Calculated properties

Within PBEsol, ordered SnS₁.₇₅Se₀.₂₅ (R3m) is found to have an a of 7.394 Å, a c-axis lattice parameter of 17.90 Å, a theoretical density of 4.576 g/cc, a mean NN distance of 2.583 Å, a shortest Se–neighbor distance in the first coordination shell of 2.689 Å and a largest Se–ligand distance in the first coordination shell of 2.689 Å. CuPt-ordered GaP₀.₅As₀.₅ was studied in PBEsol, where its a equals 3.922 Å, its c-axis lattice parameter equals 19.22 Å, its theoretical density equals 4.772 g/cc, its mean NN distance equals 2.379 Å, its shortest As–neighbor distance in the first coordination shell equals 2.420 Å and its largest As–ligand distance in the first coordination shell equals 2.447 Å. Within PBE+D3(BJ), MoW₃S₃Se₅ (P3m1) (ε_[112̄0] = -3%, uniaxial) is found to have an a of 3.220 Å, a c-axis lattice parameter of 25.18 Å, a theoretical density of 8.518 g/cc, a mean NN distance of 2.457 Å, a shortest Se–neighbor distance in the first coordination shell of 2.512 Å and a largest Se–ligand distance in the first coordination shell of 2.543 Å. ordered In₀.₅Ga₀.₅Te (I222) was studied in PBE, where its a equals 6.985 Å, its b-axis lattice constant equals 8.372 Å, its c-axis lattice parameter equals 8.459 Å, its theoretical density equals 5.904 g/cc, its mean NN distance equals 2.906 Å and its shortest In–neighbor distance in the first coordination shell equals 2.841 Å. sodium zinc fluoride (Pnma) was studied in r2SCAN, where its a equals 5.593 Å, its b-axis lattice constant equals 7.706 Å, its c-axis lattice parameter equals 5.355 Å, its theoretical density equals 4.183 g/cc, its mean NN distance equals 2.074 Å and its shortest Na–neighbor distance in the first coordination shell equals 2.256 Å. In the lab, it shows a = 5.579, b = 7.765, c = 5.409 Å (293 K, diffraction, on the paper's own axes). WMoSe3Te (P3m1) was studied in PBE+D3(BJ), where its a equals 3.331 Å, its c-axis lattice parameter equals 13.01 Å, its theoretical density equals 8.558 g/cc and its mean NN distance equals 2.566 Å. Within PBE, indium (Pm3̄m) is found to have an a of 3.098 Å. B2 MgAu (Pm-3m) (-3% biaxial strain in the (111) plane) was studied in PBE, where its a equals 3.264 Å, its theoretical density equals 10.59 g/cc, its mean NN distance equals 2.792 Å, its shortest Au–neighbor distance in the first coordination shell equals 2.792 Å, its largest Au–ligand distance in the first coordination shell equals 2.927 Å and its ε_⊥ (normal to the (111) plane) equals 2.323 %. Measurements on unstrained MgAu (cP2, Pm-3m) find a = 3.27 Å. Mg₃Cd₃Zn₂O₈ (magnesium cadmium zinc oxide) (Pmm2) (biaxially strained by -3% in the (001) plane) was studied in r2SCAN, where its a equals 3.011 Å, its b-axis lattice constant equals 8.614 Å, its c-axis lattice parameter equals 6.515 Å, its theoretical density equals 6.574 g/cc, its mean NN distance equals 2.093 Å and its shortest Mg–neighbor distance in the first coordination shell equals 2.057 Å. Within LDA, MnCdSeTe (R3̄m) is found to have an a of 3.697 Å, a c-axis lattice parameter of 42.25 Å, a theoretical density of 7.448 g/cc and a mean NN distance of 2.654 Å. LaCuOSe (P4/nmm) (+1% biaxial strain in the (001) plane) was studied in PBE, where its a equals 4.115 Å, its c-axis lattice parameter equals 8.753 Å, its theoretical density equals 6.664 g/cc, its mean NN distance equals 2.461 Å, its shortest Se–neighbor distance in the first coordination shell equals 2.532 Å and its largest Se–ligand distance in the first coordination shell equals 2.532 Å. Experimentally, unstrained LaCuOSe (P4/nmm) has a = 4.067, c = 8.797 Å (powder, X-ray diffraction). Mo₃ReS₈ (molybdenum rhenium sulfide) (Pmm2) (ε_[010] = +1.5%, uniaxial) was studied in PBE+D3(BJ), where its a equals 3.132 Å, its b-axis lattice constant equals 12.22 Å, its c-axis lattice parameter equals 5.448 Å, its theoretical density equals 5.817 g/cc, its mean NN distance equals 2.394 Å and its shortest Mo–neighbor distance in the first coordination shell equals 2.398 Å. EuNi2Ge4 (Fddd) was studied in PBE+U, where its a equals 5.365 Å, its b-axis lattice constant equals 9.716 Å and its c-axis lattice parameter equals 21.95 Å. ordered Cd₀.₅Zn₀.₅Te (R3m) (ε_[112̄0] = +2%, uniaxial) was studied in PBE, where its a equals 4.515 Å, its c-axis lattice parameter equals 22.18 Å, its theoretical density equals 5.434 g/cc, its mean NN distance equals 2.726 Å, its shortest Te–neighbor distance in the first coordination shell equals 2.675 Å and its largest Te–ligand distance in the first coordination shell equals 2.855 Å. BiNa₂SbO₆ (R3) (biaxially strained by -1% in the (0001) plane) was studied in r2SCAN, where its a equals 5.403 Å, its c-axis lattice parameter equals 15.92 Å, its theoretical density equals 5.851 g/cc, its mean NN distance equals 2.070 Å, its shortest Bi–neighbor distance in the first coordination shell equals 2.090 Å and its largest Bi–ligand distance in the first coordination shell equals 2.135 Å. K₂NaMnF₆ (potassium sodium manganese fluoride) (I4/mmm) was studied in PBE+U, where its a equals 5.895 Å and its c-axis lattice parameter equals 8.746 Å. Experimentally, it has a = 5.778, c = 8.577 Å (tetragonal distorted elpasolite).